Within HSE06, CdI2-type SiS2 (P-3m1) is found to have a calculated electronic band gap of 2.27 eV.

Within r2SCAN, Na2InScS4 (P-3m1) is found to have a total (electronic + ionic) dielectric constant of 14.3.

Within PBEsol, wurtzite ZnS (uniaxially strained by -1.2% along [11-20]) is found to have a cell volume per atom of 19.1 Å³ per atom. In experiments on unstrained ZnS (P63mc), the volume is 19.81 Å³/atom (diffraction).

Al5P2As2Bi (R3m) was studied in PBEsol, where its cell volume per atom equals 23.3 Å³ per atom.

Within PBEsol, Mn2FePb (F-43m) (remark: not the ground state) is found to have a largest atomic spin magnetic moment of 3.051 μ_B.

FePt2Ni (C2/m) was studied in HSE06, where its calculated electronic band gap equals 0.00 eV.

Ga2Al2N3As (Cmm2) was studied in PBEsol, where its cell volume per atom equals 13.4 Å³ per atom.

CaLaRu2Sn2 (P4mm) was studied in optB88-vdW, where its near-Fermi-level density of states (DOS, window half-width ≈ 0.4 eV) equals 0.606 states/eV per atom.